GGA-PBE gives ordered SnS0.5Se0.5 (space group R-3m, no. 166) (remark: doubtful: it includes the strain energy of another functional's geometry) an enthalpy of formation of -0.41 eV per atom.
GGA-PBE gives B2 YAu (space group Pm-3m) a N(E) within ~0.2 eV of EF of 0.605 states/eV per atom and an average Fermi velocity of 6.051 10⁵ m/s.
PET-MAD-S 1.6 (machine-learned potential) predicts that Cs4WSeO6 (space group P3, no. 143) (remark: without LO-TO splitting) has a highest Γ-point phonon frequency of 932 cm⁻¹.
GW (G₀W₀@PBE) gives hafnium germanate (space group Cmmm, no. 65) (+1.8% shear strain between [001] and [100]) a calculated smallest valence-to-conduction band gap at the same k-point of 3.269 eV.
PW91 gives Na3CuI4 (space group P-43m, no. 215) a calculated band gap of 2.36 eV.
GGA-PBE gives FeCoPtNi (space group Pmmm, no. 47) (+2% biaxial strain in the (001) plane) a net magnetic moment μ of 1.44 Bohr magnetons per atom. Measurements on unstrained Fe0.25Co0.25Ni0.25Pt0.25 (alloy, Fm-3m) find a saturation moment per atom of 1.464 μB (magnetization isotherm at 50 K).
r²SCAN+rVV10 predicts that rock-salt zirconium monocarbide (space group Fm-3m, no. 225) has a VRH Poisson's ratio of 0.201, a polycrystalline longitudinal sound velocity of 8.424 km/s, a polycrystalline shear wave velocity of 5.154 km/s and a Debye temperature from elastic wave velocities of 720.0 K. As measured, ZrC (Fm-3m) has a Poisson's ratio of 0.196 (cubic, polycrystal, 293 K), a longitudinal speed of sound of 8.24 km/s (298 K) and a Debye temperature of 690 K (NaCl type, from elastic constants).
GGA-PBEsol predicts that AsTaO4 (space group Cmmm, no. 65) has an enthalpy of formation of -2.01 eV per atom.
GGA-PBEsol gives tungstic oxide (space group Pm-3m, no. 221) (-3% uniaxial strain along [110]) (remark: doubtful) a min. optical phonon freq. at Γ (imag. as negative) of -312.9 cm⁻¹.
GGA-PBE gives disodium selenate (space group Fddd, no. 70) (+0.8% uniaxial strain along [001]) a cell volume per atom of 14.7 A^3/atom. In experiments on unstrained Na2SeO4 (Fddd), the volume is 13.94 Å³/atom (diffraction).
GGA-PBE gives ordered Hf0.2Zr0.8N (space group C2/m, no. 12) a cell volume per atom of 12.0 A^3/atom.
r²SCAN predicts that ordered Cd0.75Zn0.25Te (space group Pm, no. 6) has a hole effective mass (harmonic mean over directions) of 0.269 m_e.
DFT-LDA predicts that ordered Al0.25Ga0.75As (space group Cm, no. 8) has a cell volume per atom of 22.2 A^3/atom.
r²SCAN gives TiTaC2 (space group Pmmn, no. 59) a N(E) within ~0.2 eV of EF of 0.284 states/eV per atom.
r²SCAN gives carbon dioxide (space group P6222, no. 180) a cell volume per atom of 8.0 A^3/atom. As measured, CO2 (Pa-3) has a volume of 14.82 Å³/atom (150 K, diffraction).
PET-OMat-S (machine-learned potential) predicts that HfCoNiSi2 (space group I-4m2) (+1% uniaxial strain along [110], other dimensions held) has an energy difference ΔE with respect to the unstrained lattice of 1.238 meV per atom and a longitudinal stress in uniaxial tension (+) or compression (−) of 2.857 GPa.